Computed values

DFT (PBE) gives Re2O7 [P212121] (remark: it relaxed far from the starting structure) a formation energy from the elements of -1.57 eV/atom. In experiments on it, the formation enthalpy is -1240.1 kJ/mol (298 K).
revPBE+D3 predicts that GaMo4S8 [#216] has a lattice parameter a of 9.611 angstrom. Experiment gives it a = 9.74 Å (diffraction).
B3LYP gives C15 CaAl2 [#227] an elastic modulus C33 of 105 GPa, an elastic modulus C44 of 33.4 GPa and an elastic modulus C66 of 33.4 GPa.
HSE06 with spin-orbit coupling predicts that LaPO4 [P21/c] (on the r2SCAN structure) has a calculated lowest direct bandgap of 7.61 eV. Experiment gives LaPO4 (P21/c) a band gap of 8.7 eV.
PBE+D3 predicts that double perovskite Ca2AlTaO6 (remark: of the electrons alone, at long wavelengths) has a real part of the refractive index of 2.07 and a birefringence of 0.0171.
PET-OMat (a learned potential that was trained on PBE), at its own relaxed structure and not DFT's predicts that Cr7C3 [#62] has a formation energy from the elements of -0.13 eV/atom. When it is measured, the formation enthalpy is -149.2 kJ/mol (298 K, adiabatic oxygen combustion calorimetry).
r²SCANh predicts that rhombohedral CsGeCl3 (geometry optimized at the r²SCAN+rVV10 level) has a calculated lowest direct bandgap of 2.51 eV.
PBE+D3 predicts that D022 TaAl3 has a lattice parameter a of 3.815 angstrom and a c lattice constant of 8.466 angstrom. Measurements on it find a = 3.85 Å (TiAl3 type (DO22)).
r²SCAN+U predicts that calcite-type FeBO3 (remark: the highest polar mode's) has a TO phonon frequency at Γ of 1210 cm-1.
DFT (PBE) gives half-Heusler TiNiSn a V/N of 17.6 A^3/atom. In experiments on TiNiSn (F-43m), the volume is 17.47 Å³/atom (diffraction).
PBE0 predicts that B1 PbSe has a formation energy from the elements of -0.62 eV/atom. When it is measured, the formation enthalpy is -99.2 kJ/mol (give or take 0.031, by oxide-melt solution calorimetry).
r²SCAN+D4 predicts that CdCl2-type NiCl2 [R-3m] has a lattice parameter a of 3.456 angstrom and a c lattice constant of 17.316 angstrom. In experiments on it, a = 3.48 Å.